With optB88-vdW, we obtain for InGeBr3 in R-3, no. 148 a calculated bandgap of 1.55 eV.
With LDA, we obtain for anticotunnite Mg2Si(010) (slab thickness = 10.4 Å) a work function Φ of 4.14 eV.
With r2SCAN, we obtain for the point defect P_O (3-fold site) in Mn5O8 in R-3m, no. 166 (substituted fraction x = 1/16) a DOS near EF (about ±0.4 eV) of 0.282 states/eV per atom, a near-EF spin polarization of 27.60 %, a cell spin magnetic moment of 36.43 Bohr magnetons and a highest spin magnetic moment among all atomic sites of 4.361 Bohr magnetons.
With MS1, we obtain for MgPbSe2(100) in C2/m, no. 12 (slab thickness = 16.2 Å) an E_vac − E_CBM of 3.21 eV.
With LDA, we obtain for CsMo3Te3(10-10) in P6_3/m, no. 176 (slab thickness = 8.7 Å) (remark: doubtful: it includes the strain energy of another functional's geometry) a surface energy per unit area of 0.19 J/m2.
Calculations on CuSn2(111) in Fm-3m, no. 225 (slab thickness = 18.5 Å) with HSEsol yield a DOS near EF (about ±0.2 eV) of 0.376 states/eV per atom.
With EAM (force field), we obtain for Au2CuAg5 in I4/mmm, no. 139 a compression modulus of 128 GPa.
Calculations on NiAg2Cu4 in I4mm with r2SCAN yield a DOS near EF (about ±0.2 eV) of 0.348 states/eV per atom.
With HSEsol, we obtain for a nanosheet of ordered W0.5Mo0.5SSe in C2/m, no. 12 (3L) a calculated lowest direct bandgap of 2.081 eV. Measurements on W0.5Mo0.5SSe (alloy, P63/mmc) find an optical gap of 1.74 eV (nanostructure, UV-Vis absorbance).
With r2SCAN, we obtain for Y8GeP3Te4 in R-3m, no. 166 a lattice parameter a of 8.315 Å and a c of 21.14 Å.
Calculations on a film with its surfaces parallel to the (110) planes of Co2Pt (≈7-Å-thick layer, film plane {100} in the underlying cubic frame, outermost Co exchanged for Ni) with AM05 yield a magnetic moment of 0.92 μB per atom.
With GAM, we obtain for Nb substituting for V in CaV2O6 in C2/m (1 in 6) (remark: doubtful: it includes the strain energy of another functional's geometry) a substitution energy E_sub of -1.13 eV.
Calculations on ordered Sn0.5Si0.5BiTe3 in P31m, no. 157 with HSE06 (remark: doubtful: it includes the strain energy of another functional's geometry) yield a mixing enthalpy with respect to P-31m SnBiTe3 and P-31m SiBiTe3 of 9.009 meV/atom.
Calculations on ZrRhAu in I4mm, no. 107 with PBEsol (remark: without LO-TO splitting) yield a highest optical phonon frequency at Γ of 187 cm^-1.
Calculations on the neutral point defect V_S (site 6 of 7) in NbW3S7Se in Cm, no. 8 (24-atom host supercell) with GFN1-xTB (tight binding) yield a DOS near EF (about ±0.4 eV) of 0.198 states/eV per atom.
Calculations on Si2S3 in R-3, no. 148 with rev-vdW-DF2 yield an enthalpy of formation of -0.34 eV/atom.
Calculations on WSi2C3(100) in I-4m2, no. 119 (slab thickness = 6.2 Å) with r2SCAN yield a DOS near EF (about ±0.2 eV) of 0.335 states/eV per atom.
With N12, we obtain for the point defect Sb_Te (site 1 of 2) in ordered LiInS0.5Te1.5 in C2, no. 5 (substituted fraction x = 1/12) a calculated largest eigenvalue gap in the neighborhood of the Fermi level of 0.938 eV and a calculated energy gap between occupied and unoccupied states of 0.154 eV.
Calculations on WRu3Si2 in P4/mmm, no. 123 with rev-vdW-DF2 yield a DOS near EF (about ±0.4 eV) of 0.436 states/eV per atom.
Calculations on LaHCl2 in R3m, no. 160 with rVV10 yield an average electron effective mass of 4.18 m_e.
With r2SCAN, we obtain for LaBi2Sn3O6Br3 in Cm, no. 8 a volume per atom of 20.1 A^3/atom.
With r2SCAN+rVV10, we obtain for the (100) surface of TiNbGe2Si2 in C2 (8.5 Å film) a work function Φ of 4.34 eV.
Calculations on the neutral point defect V_Cu (site 1 of 2) in InCu3O2 in Ibam, no. 72 (36-atom host supercell) with r2SCAN yield a DOS near EF (about ±0.4 eV) of 0.211 states/eV per atom.
With GAM, we obtain for the neutral point defect Vac_V (next to 3 S and 3 Se) in WVS3Se in P3m1, no. 156 (supercell size: 36 atoms, reference: pure elements) (remark: doubtful: it includes the strain energy of another functional's geometry) a formation energy of 2.85 eV.
Calculations on the point defect Ni_Co (next to 8 Co) in Co3Ga in Fm-3m, no. 225 (substituted fraction x = 1/24) with PBEsol yield a DOS near EF (about ±0.4 eV) of 1.202 states/eV per atom, a near-EF spin polarization of -63.96 %, a cell spin magnetic moment of 31.03 Bohr magnetons and a highest spin magnetic moment among all atomic sites of 1.706 Bohr magnetons.
With r2SCAN+D3(BJ), we obtain for Nb2CSTe in P3m1, no. 156 an enthalpy of formation of -0.88 eV/atom.
With PBEsol, we obtain for the point defect N_P in Ba4P2S in I4_1/amd, no. 141 (substituted fraction x = 1/8) a substitution energy E_sub of 1.56 eV.
With PBEsol, we obtain for Zr2Al in Cmcm, no. 63 a calculated bandgap of 0.00 eV. In experiments on Zr2Al (phase not stated), the band gap is 0 eV (metallic, no gap).
Calculations on the (10-10) surface of Zr3RhCo2Ga3 in P-62m (6.0 Å film) with HSE06 yield a calculated bandgap of 0.00 eV.
With PBEsol, we obtain for Sc6BiSe3 in P2_1/m, no. 11 a closest atom–atom distance of 2.571 Å.
With r2SCAN, we obtain for the point defect W_Ta (site 2 of 2) in Ti3Ta2NbRu6 in P4mm, no. 99 (substituted fraction x = 1/4) a lattice parameter a of 4.324 Å, a c of 9.615 Å, an average of the 8 shortest interatomic distances from the doping site of 2.751 Å and a change in average atomic volume of -0.583 %.
With LDA, we obtain for Y3ZnAg2 in P-3m1, no. 164 a DOS near EF (about ±0.4 eV) of 0.886 states/eV per atom.